Calculated properties

Q: What does rev-vdW-DF2 give for 1T-SnSe2 [P-3m1] (+2% strain along the [1-100] axis, no transverse cell relaxation) (remark: without LO-TO splitting)?
A: The maximum zone-center phonon frequency (no LO-TO splitting) is 224 cm-1.

Task: estimate the WC result for CuCrO2 [R-3m] (remark: not the ground state).
Answer: max. atomic spin moment ms 2.701 μB
Experimentally, it has an ordered moment of 2.8 μB (for Cr, give or take 0.2, the largest moment of an elliptical helix, at 5 K, by neutron diffraction, on a single crystal).

Q: What does MACE-MPA-0 (machine-learned potential) give for bixbyite In2O3 [Ia-3]?
A: The average volume per atom is 13.7 Å3/atom.
When it is measured, the volume is 12.94 Å³/atom (diffraction).

Task: estimate the r²SCAN result for a sheet of VSe2 (remark: doubtful; without LO-TO splitting).
Answer: maximum zone-center phonon frequency (no LO-TO splitting) 316 cm-1

Q: What does PBE give for Mn5Pd10In4Sb [R-3m]?
A: The formation enthalpy is -0.36 eV atom⁻¹.

Task: estimate the MACE-MPA-0 (machine-learned potential) result for La2In [P6_3/mmc] (+1% (0001) biaxial strain).
Answer: energy difference ΔE with respect to the unstrained lattice 1.676 meV/atom and mean in-plane stress σ∥ (positive = tensile) 0.816 GPa

Q: What does GFN1-xTB (tight binding) give for hexagonal-diamond Ge [P6_3/mmc]?
A: The bulk modulus is 70 GPa.
Experimentally, Ge (phase not stated) has a bulk modulus of 75.4 GPa (273 K, cubic, from single-crystal elastic constants).

Q: What does LDA give for FeCo3 [Pm-3m] (remark: doubtful)?
A: The average volume per atom is 10.0 Å3/atom.